ordered Cd0.2Mg0.8S0.8Se0.2 (space group I-4m2), (110)-plane biaxial strain: -1.5% by DFT-r2SCAN -> a-axis lattice constant 4.091 Å, c lattice constant 28.28 Å, ρ_calc 2.927 g/cc, mean nearest-neighbor separation 2.469 Å, shortest S nearest-neighbour distance 2.445 Å, maximum distance from S to its first-shell neighbors 2.534 Å
21R-SiC (space group R3m), +3.6% uniaxial strain along [1-100] by DFT-PBEsol -> volume per atom 10.6 Å3/atom; vs measured: unstrained SiC (P3m1): volume = 10.35 Å³/atom (diffraction)
NaAlAsH (space group P63mc), at 3 GPa by PBEsol+D3(BJ)-ATM -> theoretical E_gap 1.72 eV
ordered Ga0.5Al1.5NSb (space group P3m1) by DFT-PBEsol (remark: without LO-TO splitting) -> highest-frequency Γ mode without LO–TO splitting 687 1/cm
La4Si3GeO14 (space group Pm) by DFT-PBEsol -> ε(0) 11.4
Ga2ZrLuLa (space group F222) by OFR2 -> electronic DOS in a window of about ±0.4 eV centered on the Fermi energy 1.019 states/eV per atom
PdAgO2 (space group Pmmm) by DFT-r2SCAN -> volume per atom 13.6 Å3/atom
Ga4ScLuS8 (space group C2/m) by PET-MAD-S 1.6 (machine-learned potential) -> B_0 71 GPa